First-principles data

1. InNi2PdSb (P3m1, #156), +3% biaxial strain in the (0001) plane, other dimensions held: LAK electronic DOS in a window of about ±0.2 eV centered on the Fermi energy 0.536 states/eV per atom
2. chalcopyrite ZnSiP2, -1.6% biaxial strain in the (001) plane: PET-OMat-S+D3(BJ) (machine-learned potential) energy relative to the unstrained structure 4.438 meV atom⁻¹, average in-plane stress (tensile positive) -2.441 GPa
3. Cs2Sr2PAs (P4mm), -0.75% biaxial strain in the (001) plane: PBEsol energy relative to the unstrained structure 0.508 meV atom⁻¹, average in-plane stress (tensile positive) -0.255 GPa
4. Ga2LaAg3O6 (C2/m, #12), -2% uniaxial strain along [100]: HSE06 unit-cell parameter a 5.468 angstrom, unit-cell parameter b 9.766 angstrom, length of lattice vector c 6.499 angstrom, mass per unit volume 6.948 g/cm3, average nearest-neighbour interatomic distance 2.060 angstrom, shortest Ag–neighbor distance in the first coordination shell 2.077 angstrom
5. CuLaSb (P63/mmc, #194): PET-MAD-S 1.6 (machine-learned potential) heat of formation -0.91 eV/atom
6. Al6AgCoRu2 (Amm2, #38): PBEsol volume per atom 13.7 Å³/atom
7. BiCu2YO2Se2 (Cmm2, #35), at 10 GPa: PBEsol volume per atom 14.9 Å³/atom
8. Li10SnP2S12 (P42mc): PBEsol electron effective mass 0.43 m₀
9. IrRu7 (P4/mmm, #123): PBEsol (remark: without LO-TO splitting) ω_max(Γ) 196 cm⁻¹
10. Zn4NaAs3 (R-3m, #166): HSE06 computed VBM–CBM gap 0.80 eV
11. PtHf3 (Cmcm, #63): PBEsol Debye temperature from elastic wave velocities 180.6 K
12. Bi2LaO4I (P4/mmm, #123): PBEsol volume per atom 19.0 Å³/atom; vs lab value: volume 19.32 Å³/atom (diffraction)
13. C14H10Br2 (P21/c, #14), at 1.5 GPa: HSE06+D3 maximum distance from Br to its first-shell neighbors 1.898 angstrom, volume change -10.16 %
14. FeO (P63/mmc, #194), spins up-up-down: LDA+U net magnetization 0.67 μB per atom
15. Nb2Mo5 (C2/m): PET-OMAD-S (machine-learned potential) minimum optical phonon frequency ω_min at the Γ point (imaginary modes negative) 131.5 cm⁻¹
16. ZrCr4Se8 (P-3m1, #164), +2.25% biaxial strain in the (0001) plane, other dimensions held: PBEsol+DMFT computed VBM–CBM gap 0.00 eV
17. FeAc2NaS6 (Fm-3m, #225): PBEsol+SOC net magnetization 0.27 μB per atom
18. FeCo3Ni4 (Immm), -0.8% biaxial strain in the (100) plane: r²SCAN net magnetization 1.37 μB per atom
19. RuBiK2O6 (Fm-3m, #225): r²SCAN heat of formation -1.27 eV/atom
20. CdGePAs (Pc, #7): HSE06 mass per unit volume 5.068 g/cm3, average nearest-neighbour interatomic distance 2.419 angstrom, unit-cell parameter a 6.915 angstrom, unit-cell parameter b 8.308 angstrom, length of lattice vector c 6.914 angstrom, ∠(a, c) of the conventional cell 106.3 degrees
21. TlRb2Cl5 (I4mm, #107): r²SCAN computed VBM–CBM gap 2.47 eV
22. LiBC4N4 (P-43m): HSE06 bulk modulus K 29 GPa
23. NiRhRu4 (P3m1, #156), at 5 GPa: r²SCAN volume change -1.569 %
24. CaAs4 (P21/c, #14): PET-OMAD-S+D3(BJ) (machine-learned potential) arithmetic mean of the Voigt and Reuss shear moduli 11.87 GPa, VRH Young's modulus 32.61 GPa, Poisson's ratio ν_H in the Hill approximation 0.374, polycrystalline P-wave velocity 3.636 km s⁻¹, polycrystalline transverse sound velocity 1.630 km s⁻¹, Debye temperature from elastic wave velocities 186.6 K